formula  space group  system  theory  result  expt.
tetragonal Li2TaNbO6  P4/m  -  HSE06  theoretical lowest direct bandgap 3.625 eV  -
monoclinic IrCoSi2  P21  ε_biax = +3.6% in the (001) plane  MACE-MPA-0+D3(BJ) (machine-learned potential)  energy relative to the unstrained structure 33.62 meV per atom; ⟨σ_∥⟩ (tension positive) 11.90 GPa  -
rhombohedral Al2O3  R3m  ε_biax = -1% in the (0001) plane  PET-OMAD-S (machine-learned potential)  energy relative to the unstrained structure 3.403 meV per atom; ⟨σ_∥⟩ (tension positive) -6.087 GPa  -
orthorhombic CdSO4  Cmcm  constrained to the MgSO4 lattice  LDA+U  theoretical lowest direct bandgap 4.206 eV  -
orthorhombic AgCuS  Cmcm  -  PET-OMat-S (machine-learned potential)  volume per atom 18.9 Å3/atom  volume 18.00 Å³/atom (diffraction)
trigonal Pb2SnSe3  P-3m1  constrained to the Pb2SnS3 lattice  SevenNet-0 (machine-learned potential)  Voigt–Reuss–Hill shear modulus 21.22 GPa; isotropic Young's modulus in the Voigt–Reuss–Hill (VRH) scheme 57.90 GPa; elastic constant C11 100.3 GPa; elastic constant C12 46.24 GPa; elastic constant C13 66.23 GPa; elastic constant C33 82.25 GPa  -
cubic CsRb3H4  Pm-3m  +1.5% [110] uniaxial strain, lateral dimensions fixed  HSE06@PBE  theoretical lowest direct bandgap 3.367 eV  -
hexagonal La2PtCdGe2  P-6m2  -  PET-OMAD-S (machine-learned potential)  wavenumber of the lowest-lying optical phonon at the Brillouin zone centre (negative if imaginary) -39.55 cm^-1  -